Computed values

With MACE-MPA-0 (machine-learned potential), we obtain for Mg2Si2P3As (space group C2) a bulk modulus of 81 GPa.
With HISS, we obtain for the Cd_Al defect (site 1 of 3) in RuCu4Al10 (space group I4/mmm) (substituted fraction x = 1/20) a density of states within about 0.4 eV of the Fermi level of 0.270 states/eV per atom.
Calculations on the V_Ga^{×} defect (site 4 of 4) in Ga2AlN3 (space group Pm) (periodic cell with 48 atoms) with HSE06 yield a calculated widest gap near the Fermi level of 1.468 eV, a calculated gap between filled and empty levels of 0.901 eV, a net spin moment of the cell of 3 μB and a largest spin moment on one atom of 0.598 μB. In experiments on Ga2AlN3 (alloy, P63mc), the band gap is 4.09 eV (film, photoluminescence peak).
With PBEsol, we obtain for CuZnGaS3 (space group Cm) an energy of formation of -0.67 eV per atom.
Calculations on the Zr_Y defect in Y2CuO4 (space group Cmce) (substituted fraction x = 1/8) with r²SCAN yield a density of states within about 0.4 eV of the Fermi level of 0.123 states/eV per atom.
With N12, we obtain for the CaPdAlSi2(100) surface (space group I-4m2) (6.1 Å thick film) a work function of 3.98 eV.
With HSE03, we obtain for the MgCd3S2Se2(11-20) surface (space group R3m) (10.5 Å thick film) a calculated smallest direct gap of 2.319 eV.
With BEEF-vdW, we obtain for Ir substituting for Nb (site 1 of 2) in BiNbO4 (space group P-1) (1 in 4) a net spin moment of the cell of 1.999 μB and a largest spin moment on one atom of 1.003 μB.
With PBEsol, we obtain for the CoNi(10-11) surface (space group P-3m1) (6.2 Å thick film) a density of states within about 0.2 eV of the Fermi level of 1.417 states/eV per atom, a spin polarisation near the Fermi level of -77.24 % and a largest spin moment on one atom of 1.790 μB.
Calculations on the EuAu2Ge2(100) surface (space group I4/mmm) (8.8 Å thick film) with r²SCAN yield a net moment of 1.39 μB per atom.
Calculations on the (101) surface of Sc3GeN (space group P4/mbm) (5.3 Å film) with r²SCAN yield a mean distance to the nearest neighbour of 2.198 Å, a distance between the film's outermost nuclei of 5.144 Å and a shortest distance between two atoms of 1.923 Å.
Calculations on the YInSn(11-20) surface (space group P3m1) (4.6 Å thick film) with TASK yield a density of states within about 0.2 eV of the Fermi level of 0.504 states/eV per atom.
With PBEsol, we obtain for Sc9HfAl2 (space group P4/mmm) a density of states within about 0.4 eV of the Fermi level of 1.276 states/eV per atom.
With PBEsol, we obtain for Ge substituting for Ga in Ga2S3 (space group I41md) (25% Ge) a calculated widest gap near the Fermi level of 0.732 eV and a calculated gap between filled and empty levels of 0.000 eV. Experimentally, undoped Ga2S3 (monoclinic, Cc) has a band gap of 3.05 eV (single crystal, 300 K, thermoreflectance).
Calculations on the V_Sc^{×} defect (site 3 of 3) in Sc5Ru4Ga (space group P4/mmm) (periodic cell with 40 atoms) with PBEsol yield a density of states within about 0.4 eV of the Fermi level of 0.756 states/eV per atom.
Calculations on the Nb_W^{×} defect (site 2 of 2) in NbW2MoSe8 (space group Cm) (periodic cell with 24 atoms) with r2SCAN+D3(BJ) yield a mean outward shift of the defect site's first shell of neighbours of 0.032 Å and a largest shift of a host atom of 0.035 Å.
Calculations on Fe5Ni6Cu (space group Cmmm) with EAM (force field) (remark: without LO-TO splitting) yield a top optical phonon of 298 cm⁻¹.
With LDA, we obtain for the AgSn5(010) surface (space group Cmmm) (14.7 Å thick film) (remark: doubtful) a density of states within about 0.2 eV of the Fermi level of 0.452 states/eV per atom.
Calculations on Zr3GaO (space group Cmcm) with PBEsol yield a bulk modulus of 156 GPa.
With r²SCAN, we obtain for Pt2Sn5 (space group R-3m) a density of states within about 0.2 eV of the Fermi level of 0.351 states/eV per atom.
Calculations on a thin (001)-oriented layer of IrPt (roughly 8 Å in thickness, outermost Ir sites occupied by Co) with HISS yield a density of states within about 0.2 eV of the Fermi level of 0.356 states/eV per atom, a spin polarisation near the Fermi level of 14.59 % and a largest spin moment on one atom of 2.667 μB.
Calculations on InAlGa2P3Sb (space group Pm) with PBEsol yield a shear modulus (Hill average) of 37.65 GPa, a Young's modulus (Hill average) of 95.70 GPa, a highest zone-centre vibration of the computed cell of 379.7 cm⁻¹, an energy of mixing from InGa3P3Sb and InAl3P3Sb in the Pm structure of -13.05 meV/atom, a Poisson's ratio (Hill average) of 0.271 and a Vickers hardness (empirical estimate) of 5.685 GPa.
Calculations on a (110) film of CaLaPdAu (about 10 Å thick, with Ni for the outermost Au) with HSE06 yield a density of states within about 0.2 eV of the Fermi level of 0.599 states/eV per atom.
With HSE06, we obtain for the Sn_As defect (next to 1 Al, 1 Ga and 2 In) in InGaAlAs3 (space group C2) (substituted fraction x = 1/18) a calculated widest gap near the Fermi level of 0.543 eV and a calculated gap between filled and empty levels of 0.000 eV.